Simulation summary

formula & space group & system & method & result & observed \\
\hline
K4AsI & I41/amd & - & HSE06 & calculated direct band gap 0.90 eV & - \\
Li5GaSe4 & P-42m & - & HSEsol & calculated direct band gap 3.45 eV; density ρ 3.30 g cm⁻³; E_compound − E_competing phases 37 meV per atom & Li5GaSe4 (monoclinic Li5GaS4-type, P21/m): band gap = 3.2 eV (powder, diffuse reflectance spectroscopy) \\
Li4V3O8 & P4332 & - & r²SCAN+U & calculated direct band gap 1.27 eV & - \\
MnCrAsO6 & P312 & - & r2SCAN & calculated direct band gap 1.49 eV & - \\
LuZnPSe & P3m1 & - & r2SCAN & calculated direct band gap 2.32 eV & - \\
rubidium tantalate (RbTaO3) & Pm-3m & - & HSE06 & calculated direct band gap 3.93 eV & - \\
strontium metaantimonate (SrSb2O6) & P63/mcm & - & HSE06 & calculated direct band gap 5.09 eV & - \\
alpha-Hg3S2Cl2 & I213 & - & HSE06 & calculated direct band gap 3.15 eV & optical gap = 3.2 eV \\
Ta5VS4 & Aem2 & no spin & r²SCAN+rVV10 & calculated direct band gap 0.12 eV & - \\
Rb2PdH2 & I4/mmm & - & HSE06 & calculated direct band gap 2.04 eV & - \\
LaAlH6 & R-3m & - & HSE06 & calculated direct band gap 4.04 eV; density ρ 3.72 g cm⁻³; E_compound − E_competing phases -44 meV per atom & - \\
Mg2ZrTiO6 & R3 & - & r²SCANh & calculated direct band gap 5.28 eV; density ρ 4.36 g cm⁻³; E_compound − E_competing phases 41 meV per atom & - \\
BeHfO3 & R-3c & - & PBE & calculated direct band gap 4.95 eV & - \\
CsSrLaWO6 & F-43m & - & HSE06 & calculated direct band gap 3.97 eV & - \\
KCuO & I41/amd & - & HSE06 & calculated direct band gap 2.54 eV & - \\
Tl4BaSCl4 & I4/m & - & HSE06 & calculated direct band gap 3.31 eV & - \\
MgS2 & Pa-3 & - & HSEsol & calculated direct band gap 3.72 eV; density ρ 2.65 g cm⁻³; E_compound − E_competing phases -10 meV per atom & - \\
Sr3SCl4 & P63mc & - & HSE06 & calculated direct band gap 5.26 eV & - \\
marcasite FeTe2 & Pnnm & - & r²SCAN+rVV10 & calculated direct band gap 0.88 eV & - \\
FePS & Fdd2 & - & HSE06 & calculated direct band gap 2.14 eV & - \\
RbLaOs2O7 & P4/mmm & - & r2SCAN & calculated direct band gap 0.89 eV & - \\
calcium diazenide (CaN2) & I4/mmm & - & HSE06 & calculated direct band gap 1.58 eV & - \\
KVOF3 & Pc & - & r²SCAN+rVV10 & calculated direct band gap 2.22 eV & - \\
chalcopyrite lithium indium selenide & - & - & r2SCAN & calculated direct band gap 2.12 eV & LiInSe2 (Pna21): band gap = 2.83 eV (298 K) \\